r2SCAN predicts that tetragonal Mo2B (space group I4/mcm) has a volume of 12.1 Å³/atom. In the lab, it shows a volume of 12.15 Å³/atom (diffraction). PBEsol gives KCoO2 (space group P63/mmc) (remark: without LO-TO splitting) a top zone-centre optical mode of 581 cm^-1. PBEsol predicts that Al2BAs3 (space group Imm2) (+2.25% [001]/[100] shear strain) has an energy difference ΔE with respect to the unstrained lattice of 1.984 meV per atom and a shear stress component of 1.445 GPa. AM05 predicts that HgGa4P4Te (space group R3m) has a D(E) averaged from about 0.2 eV below to about 0.2 eV above EF of 0.073 states/eV per atom. WC gives CoNiGe2Si2 (space group R3m) (5 GPa) a D(E) averaged from about 0.2 eV below to about 0.2 eV above EF of 0.202 states/eV per atom. PBEsol predicts that Cs2ZrClBr5 (space group I4mm) has a formation energy per atom of -1.87 eV atom⁻¹. HSE06 predicts that hexagonal WC (space group P-6m2) has a single-crystal elastic constant C33 of 1070 GPa, a single-crystal elastic constant C44 of 342.2 GPa, a Poisson's ratio (Voigt–Reuss–Hill average) of 0.198, a longitudinal wave velocity of the polycrystalline aggregate of 7.363 km s⁻¹, a polycrystalline transverse sound velocity of 4.520 km s⁻¹ and a Debye temperature from elastic wave velocities of 682.9 K. In experiments on WC (P-6m2), the C33 is 972 GPa (single crystal, ultrasonic pulse-echo), the C44 is 328 GPa (single crystal, ultrasonic pulse-echo), the Poisson's ratio is 0.194, the longitudinal speed of sound is 6900 m/s, the transverse speed of sound is 4.18 km/s (ultrasonic) and the Debye temperature is 621 K (calorimetric, per gram-atom of alloy, low-temperature heat capacity). WC gives Mo3CrAl2C2 (space group P3m1) (+4.5% [1-100]/[11-20] shear strain) a D(E) averaged from about 0.2 eV below to about 0.2 eV above EF of 0.686 states/eV per atom.